Computed values

r2SCAN run on Zr16BiAs15 in Im-3m finished: incompressibility = 122 GPa
r²SCAN+rVV10 run on BaV2O6 in C222 finished: incompressibility = 61 GPa [measured: bulk modulus = 50 GPa (powder X-ray diffraction in a diamond anvil cell below 4 GPa)]
r2SCAN run on Ni2 Si2 Zr1 in I4/mmm, #139 finished: incompressibility = 184 GPa
r²SCAN+rVV10 run on NaSrSnNbO6 in P21 finished: incompressibility = 153 GPa
r²SCAN+rVV10 run on In31 S32 Te16 V1 in Cm, #8 finished: incompressibility = 20 GPa
r2SCAN run on N1 Zn1 Zr2 in Cmcm, #63 finished: incompressibility = 150 GPa
r2SCAN run on 6H-Ba3YRu2O9 finished: incompressibility = 130 GPa
r²SCAN+rVV10 run on Zn2GeSiP4 in I-4 finished: incompressibility = 91 GPa
r²SCAN+U run on KV3Si2O9 in P63/mmc finished: incompressibility = 117 GPa
r2SCAN run on Co3 Li4 Nb2 O16 Ti3 in Cm, #8 finished: incompressibility = 130 GPa
r²SCAN+rVV10 run on ordered Y2Se2.5S0.5 in C2/m, #12 finished: incompressibility = 46 GPa
r2SCAN run on Be1 Cd4 Te5 in R3m, #160 finished: incompressibility = 42 GPa
r2SCAN run on N2 Ti4 Zn1 in Cmcm, #63 finished: incompressibility = 193 GPa
r2SCAN run on Al2 Pt1 Sc1 in Cmcm, #63 finished: incompressibility = 124 GPa
r2SCAN run on Hf3InN in Cmcm finished: incompressibility = 149 GPa
r2SCAN run on AgGaTeSe in Cc finished: incompressibility = 51 GPa
r2SCAN run on C1 Cu1 V2 in P6_3/mmc, #194 finished: incompressibility = 188 GPa
r2SCAN run on Ge2 In6 O9 Pt1 in Fm-3m, #225 finished: incompressibility = 140 GPa
r²SCAN+rVV10 run on tricalcium tungstate in P2_1/c, #14 finished: incompressibility = 136 GPa
r2SCAN run on Cu2 Ga3 Sr3 in C2/m, #12 finished: incompressibility = 39 GPa
r²SCAN+rVV10 run on I6 K4 Sr1 in R-3c, #167 finished: incompressibility = 13 GPa
r²SCAN+rVV10 run on Bi3 Ge3 Y10 in P-62m, #189 finished: incompressibility = 70 GPa
r2SCAN run on Ti3IrN in Imma finished: incompressibility = 213 GPa
r2SCAN run on B2 Pb1 Se4 in P2_1/c, #14 finished: incompressibility = 21 GPa